Simulation summary

Formula	Symmetry	Case	lab value	Functional	Remark	Result
wurtzite SiC	-	pressure: 10 GPa	-	WC	-	enthalpy relative to the zinc-blende phase 4.81 meV per atom
BaAl<sub>2</sub>B<sub>2</sub>O<sub>7</sub>	R32	-	optical gap = 6.19 eV	LDA	-	calculated bandgap energy 4.55 eV
SrBiO<sub>3</sub>	P2<sub>1</sub>/c	-	-	PBEsol	-	formation energy from the elements -1.94 eV/atom
CdCoC<sub>2</sub>O<sub>6</sub>	R-3	-	-	PBE+U	-	unit-cell parameter a 4.856 Å; lattice parameter c 15.85 Å
MnBi<sub>2</sub>Te<sub>4</sub>	R-3m	+1.5% biaxial strain parallel to (0001)	-	LDA	-	total magnetic moment per atom 0.71 μB/atom
TiO2	P3121	+0.75% uniaxial strain along [0001]	-	Buckingham (force field)	-	strain energy 0.086 meV per atom; uniaxial stress (tension positive) 0.175 GPa
Fe<sub>2</sub>Co<sub>3</sub>Pt	Cmmm	-3% biaxial strain parallel to (001)	-	PBE	-	longest Co bond length in the first coordination shell 3.030 Å; out-of-plane strain ε<sub>⊥</sub> for the (001) orientation 6.487 %
Nb<sub>2</sub>F	Fmmm	-	-	PBEsol	-	compression modulus 156 GPa
Ba<sub>3</sub>Zr<sub>2</sub>Te<sub>7</sub>	I4/mmm	-	-	SevenNet-l3i5 (machine-learned potential)	-	atomic volume 37.3 A^3/atom
ordered Hf<sub>0.6</sub>Zr<sub>0.4</sub>S<sub>2</sub>	-	2D sheet, uniaxial Δa/a<sub>0</sub> = +1%, with a the shortest lattice vector	-	r²SCAN	-	CBM depth below vacuum 5.15 eV
wurtzite InN	P63mc	-2.25% biaxial strain in the (11-20) plane	InN (F-43m): highest zone-centre phonon = 457 cm⁻¹ (film, Raman scattering)	PBE	without LO-TO splitting	highest Γ-point phonon frequency 556 cm⁻¹
MoSeTe	-	2D sheet, in-plane uniaxial ε = +1.5%, ⊥ shortest lattice translation	-	PBEsol	-	strain energy 2.209 meV per atom; uniaxial stress (tension positive) 1.386 N/m
ordered ZnS<sub>0.5</sub>Te<sub>0.5</sub>	R3m	uniaxial [0001] strain of +1.5%	-	PBEsol	-	strain energy 1.603 meV per atom; uniaxial stress (tension positive) 1.422 GPa
ZrSn2GeO8	I-4	-	-	rSCAN	doubtful: it includes the strain energy of another functional's geometry	formation energy from the elements -2.24 eV/atom
MnHfO<sub>3</sub>	R3c	-	-	LDA	not the ground state; doubtful	m<sub>h</sub>* (harmonic average over directions) 3.464 mₑ
ordered Mg<sub>0.25</sub>Zn<sub>0.75</sub>Se<sub>0.5</sub>Te<sub>0.5</sub>	Pm	-	-	r²SCAN	-	density 4.951 g cm⁻³; mean nearest-neighbor separation 2.524 Å; unit-cell parameter a 5.935 Å; b-axis lattice constant 4.210 Å; lattice parameter c 8.505 Å; lattice parameter β (conventional cell) 90.14 °
defect chalcopyrite CdGa<sub>2</sub>Te<sub>4</sub>	I-4	uniaxial [001] strain of +0.75%	unstrained CdGa2Te4 (I-4): volume = 31.32 Å³/atom (diffraction)	PBE	-	atomic volume 33.5 A^3/atom
TiOsP	P-62m	-	-	PBEsol	doubtful: the average over energy may be far from the value at the Fermi level itself, and can even change the other way	average DOS within approximately ±0.2 eV of the Fermi level 0.708 states/eV per atom
TaW<sub>2</sub>MoS<sub>8</sub>	P3m1	-	-	LDA	-	average DOS within approximately ±0.4 eV of the Fermi level 0.174 states/eV per atom
Mg<sub>2</sub>CdZn<sub>3</sub>O<sub>6</sub>	Cm	-0.5% biaxial strain parallel to (001)	-	PBEsol	-	average electron effective mass 0.19 mₑ
ordered GaP<sub>0.375</sub>As<sub>0.625</sub>	P2	uniaxial [100] strain of -2.25%	-	PBEsol	-	calculated bandgap energy 0.86 eV
Zn<sub>3</sub>SSe<sub>2</sub>	P3m1	-	-	HSE06@PBE	-	calculated E<sub>g</sub> (direct) 2.487 eV
In<sub>2</sub>Os<sub>2</sub>O<sub>7</sub>	Fd-3m	-	-	r²SCAN	-	formation energy from the elements -1.36 eV/atom
wurtzite GaN	-	same cell size and shape as AlN	-	PBEsol	-	mean nearest-neighbor separation 1.894 Å; average nearest-neighbor distance at the 4-coordinate Ga site 1.894 Å
NbWSe<sub>4</sub>	P-6m2	uniaxial [1-100] strain of -1.5%	-	r²SCAN+rVV10	-	atomic volume 21.3 A^3/atom
ordered ZrS<sub>1.5</sub>Se<sub>0.5</sub>	P-6m2	-	-	GFN1-xTB (tight binding)	doubtful: it relaxed to a cell whose proportions differ from the given one's by over 8%	average DOS within approximately ±0.4 eV of the Fermi level 0.570 states/eV per atom
ordered Hf<sub>0.125</sub>Ti<sub>0.875</sub>Si<sub>0.875</sub>Ge<sub>0.125</sub>	Pm	+1.5% biaxial strain parallel to (001)	-	PET-OMat-S (machine-learned potential)	-	strain energy 6.231 meV per atom; mean in-plane normal stress in the tension-positive convention 4.215 GPa
VPtSe4	C2/m	-	-	vdW-DF2	-	total magnetic moment per atom 0.21 μB/atom
Al8Se5S3	Pm	+2.4% biaxial strain in the (001) plane	-	PBE+D3(BJ)	-	unit-cell parameter a 6.487 Å; b-axis lattice constant 3.749 Å; lattice parameter c 15.98 Å; density 3.020 g cm⁻³; mean nearest-neighbor separation 2.399 Å; d<sub>min</sub>(Al–first shell) 2.346 Å
MoAl<sub>3</sub>	I4/mmm	uniaxial [110] strain of +1.6%	-	PBE	-	average DOS within approximately ±0.2 eV of the Fermi level 0.817 states/eV per atom; average electron speed at the Fermi level 2.813 10⁵ m/s; strain energy 3.239 meV per atom; uniaxial stress (tension positive) 4.050 GPa
SnMoS<sub>3</sub>Se	P3m1	-	-	LAK	-	calculated E<sub>g</sub> (direct) 1.244 eV
LaYAl<sub>2</sub>O<sub>6</sub>	I-42m	+3% (001) biaxial strain, out-of-plane dimension fixed	-	PBE	doubtful	m<sub>h</sub>* (harmonic average over directions) 2.381 mₑ